Computed values

Q: What does PET-OMat-S+D3(BJ) (machine-learned potential) give for Cs₃Cl₂Br in P3̄m1, trigonal?
A: The volume is 44.3 Å³ per atom.

Q: What does r2SCAN give for MnFe₆Ge₆ in P6/mmm, hexagonal (remark: doubtful)?
A: The volume is 13.6 Å³ per atom.

Task: estimate the PET-MAD-S 1.6 (machine-learned potential) result for Mg₂Pd₃AuZn₁₀ in Cm, monoclinic.
Answer: volume 15.3 Å³ per atom

Q: What does rVV10 give for SnPb3Se4 in C2/m?
A: The volume is 32.0 Å³ per atom.

Task: estimate the HSE06 result for In₂Al₂BAs₅ in Cm, monoclinic.
Answer: volume 22.7 Å³ per atom

Task: estimate the r2SCAN+D3(BJ) result for Ta₂WTe₆ in C2/m, monoclinic.
Answer: volume 26.4 Å³ per atom

Q: What does MACE-MPA-0 (machine-learned potential) give for Cu2GeTe3 in Imm2?
A: The volume is 27.8 Å³ per atom.

In experiments on PdTl2 (I4/mcm), the volume is 21.58 Å³/atom (diffraction).
Q: What does r2SCAN give for PdTl₂ in I4/mcm, tetragonal?
A: The volume is 22.5 Å³ per atom.

As measured, LaCuO3 (P4/mmm) has a volume of 11.59 Å³/atom (diffraction).
Task: estimate the SevenNet-0 (machine-learned potential) result for LaCuO₃ in P2₁/c, monoclinic.
Answer: volume 15.4 Å³ per atom

Task: estimate the PET-OMat-S (machine-learned potential) result for Ir₄In₃Sn₃ in P2/m, monoclinic.
Answer: volume 20.1 Å³ per atom

Q: What does r2SCAN give for Co₆HfZr₂Si₆ in Fmmm, orthorhombic?
A: The volume is 13.2 Å³ per atom.

Experiment gives YbCu2 (Imma) a volume of 18.22 Å³/atom (diffraction).
Task: estimate the MACE-MPA-0 (machine-learned potential) result for YbCu₂ in I4₁/amd, tetragonal (remark: doubtful).
Answer: volume 16.6 Å³ per atom

Q: What does HSE06 give for FrGaS₂ in C2/c, monoclinic?
A: The volume is 33.3 Å³ per atom.

Measurements on YbOBr (P4/nmm) find a volume of 19.84 Å³/atom (diffraction).
Q: What does r2SCAN+D4 give for YbOBr in P4/nmm, tetragonal?
A: The volume is 19.8 Å³ per atom.

Task: estimate the HSE06 result for CdHg₆SeTe₆ in Imm2, orthorhombic.
Answer: volume 34.4 Å³ per atom

Q: What does PBEsol give for La₂ZrTiSi₂ in P4̄m2, tetragonal?
A: The volume is 22.8 Å³ per atom.

Task: estimate the PET-OMat-S (machine-learned potential) result for Zr3FeCu in C2/m (remark: doubtful).
Answer: volume 18.7 Å³ per atom

Q: What does PET-OMat-S (machine-learned potential) give for CuAgHgSiS₄ in Pc, monoclinic?
A: The volume is 21.2 Å³ per atom.

Task: estimate the r2SCAN result for Hf₄ZrTi₃O₄ in Cm, monoclinic.
Answer: volume 14.2 Å³ per atom

Q: What does r2SCAN give for La3Bi2S in P-3m1?
A: The volume is 32.9 Å³ per atom.

Q: What does PBEsol give for Hf₂CrSi₂ in P4/mbm, tetragonal?
A: The volume is 15.7 Å³ per atom.

Experiment gives CsAlCl4 (Pnma) a volume of 32.35 Å³/atom (diffraction).
Q: What does r2SCAN give for CsAlCl₄ in Pnma, orthorhombic?
A: The volume is 32.8 Å³ per atom.

Q: What does vdW-DF3-opt1 give for Si₃Ge₂C in Cmc2₁, orthorhombic?
A: The volume is 16.8 Å³ per atom.

Task: estimate the MACE-MPA-0 (machine-learned potential) result for BaCo₂Si₂ in I4/mmm, tetragonal.
Answer: volume 19.3 Å³ per atom

As measured, CsPbBr3 (Pnma) has a volume of 39.66 Å³/atom (293 K, diffraction).
Task: estimate the PBEsol result for CsPbBr3 in Cmcm.
Answer: volume 37.2 Å³ per atom

Q: What does SevenNet-0 (machine-learned potential) give for Mg₆Ir₂Ag in P3̄m1, trigonal?
A: The volume is 17.4 Å³ per atom.

Experimentally, InBi (P4/nmm) has a volume of 29.88 Å³/atom (diffraction).
Task: estimate the MACE-MPA-0 (machine-learned potential) result for InBi in P-6m2.
Answer: volume 30.5 Å³ per atom

Task: estimate the PBEsol result for K₂PdTe₂ in Immm, orthorhombic.
Answer: volume 31.8 Å³ per atom

Q: What does HSE06+D3(BJ) give for TeS in C2, monoclinic?
A: The volume is 27.0 Å³ per atom.

Q: What does GAM give for Ca₃ScNBiSb in C2/c, monoclinic?
A: The volume is 26.1 Å³ per atom.

Task: estimate the HSE06 result for LiLuTe2 in R-3m.
Answer: volume 27.7 Å³ per atom

Task: estimate the PET-MAD-S 1.6 (machine-learned potential) result for RbPdF6 in R-3m.
Answer: volume 15.8 Å³ per atom